Within GGA-PBEsol, Pb2TiFeO6 (P4/mmm) is found to have a ρ_calc of 8.797 g/cc, an average nearest-neighbor distance ⟨d_NN⟩ of 2.065 Å, a lattice constant a of 3.897 Å, a unit-cell parameter c of 7.633 Å and a mean distance between the lead site and the 12 closest atoms of 2.737 Å.

Within GGA-PBE, LiBiO3 (R-3) is found to have a ρ_calc of 6.718 g/cc, an average nearest-neighbor distance ⟨d_NN⟩ of 2.116 Å, a lattice constant a of 5.531 Å, a unit-cell parameter c of 14.77 Å and a mean distance between the bismuth site and the 3 closest atoms of 2.120 Å.

Experiment gives AlP (cubic, F-43m) a density of 2.4 g/cm³ (300 K). Within rev-vdW-DF2, hexagonal AlP (aluminium phosphide) (No. 194) is found to have a ρ_calc of 1.920 g/cc, an average nearest-neighbor distance ⟨d_NN⟩ of 2.273 Å, a lattice constant a of 3.938 Å, a unit-cell parameter c of 7.467 Å and a mean distance between the aluminum site and the 3 closest atoms of 2.273 Å.

In experiments on Sr2Bi2O5 (phase not stated), the density is 6.628 g/cm³ (from XRD lattice parameters). monoclinic Sr2Bi2O5 (No. 14) was studied in GGA-PBE, where its ρ_calc equals 6.915 g/cc, its average nearest-neighbor distance ⟨d_NN⟩ equals 2.202 Å, its lattice constant a equals 7.343 Å, its b-axis length equals 7.056 Å, its unit-cell parameter c equals 6.408 Å and its ∠(a, c) of the conventional cell equals 103.2 deg.

In the lab, unstrained Ag2O (Pn-3m) shows a density of 7200 kg/m³. Within GGA-PBEsol, cubic silver(I) oxide (biaxially strained by +1.6% in the (001) plane) is found to have a ρ_calc of 7.398 g/cc, an average nearest-neighbor distance ⟨d_NN⟩ of 2.038 Å, a shortest O–neighbor distance in the first coordination shell of 2.038 Å, a longest center-to-vertex distance in the O coordination polyhedron of 2.038 Å and an ε_⊥ (normal to the (001) plane) of -3.144 %.

tetragonal NbNi9In2 (No. 123) was studied in GGA-PBEsol, where its ρ_calc equals 9.611 g/cc, its average nearest-neighbor distance ⟨d_NN⟩ equals 2.559 Å, its lattice constant a equals 3.660 Å, its unit-cell parameter c equals 10.97 Å and its mean distance between the indium site and the 12 closest atoms equals 2.607 Å.

HfTiSn2O8 (I-42m) was studied in GGA-PBEsol, where its ρ_calc equals 7.488 g/cc, its average nearest-neighbor distance ⟨d_NN⟩ equals 1.959 Å, its lattice constant a equals 4.971 Å, its unit-cell parameter c equals 10.62 Å and its mean distance between the tin site and the 4 closest atoms equals 2.021 Å.

Within GGA-PBE, In2AlAsSb2 (C2/m) is found to have a ρ_calc of 5.883 g/cc, an average nearest-neighbor distance ⟨d_NN⟩ of 2.763 Å, a lattice constant a of 6.220 Å, a b-axis length of 5.891 Å, a unit-cell parameter c of 17.73 Å and a ∠(a, c) of the conventional cell of 91.70 deg.

PdRu5GeSi5 (P4mm) was studied in GGA-PBEsol, where its ρ_calc equals 8.539 g/cc, its average nearest-neighbor distance ⟨d_NN⟩ equals 2.419 Å, its lattice constant a equals 3.132 Å, its unit-cell parameter c equals 16.35 Å and its mean distance between the ruthenium site and the 10 closest atoms equals 2.705 Å.

hexagonal MoPb2 (No. 180) was studied in GGA-PBE, where its ρ_calc equals 12.45 g/cc, its average nearest-neighbor distance ⟨d_NN⟩ equals 2.991 Å, its lattice constant a equals 5.562 Å, its unit-cell parameter c equals 7.622 Å and its mean distance between the lead site and the 10 closest atoms equals 3.132 Å.

As measured, unstrained PbSnO3 (phase not stated) has a density of 8.1 g/cm³. Within GGA-PBEsol, cubic perovskite lead metastannate (No. 221) (-1% [001] uniaxial strain) is found to have a ρ_calc of 9.218 g/cc, an average nearest-neighbor distance ⟨d_NN⟩ of 2.198 Å, a shortest Sn–neighbor distance in the first coordination shell of 2.017 Å, a longest center-to-vertex distance in the Sn coordination polyhedron of 2.043 Å and an average strain perpendicular to the loading direction of 0.261 %.

Measurements on TaN (P63/mmc) find a = 3.048, c = 4.918 Å (diffraction). Measurements on TaN (phase not stated) find a density of 13.7 g/cm³ (bulk). Within r²SCAN, hexagonal TaN (tantalum mononitride) (No. 194) is found to have a ρ_calc of 14.99 g/cc, an average nearest-neighbor distance ⟨d_NN⟩ of 2.235 Å, a lattice constant a of 2.906 Å, a unit-cell parameter c of 5.902 Å and a mean distance between the tantalum site and the 6 closest atoms of 2.235 Å.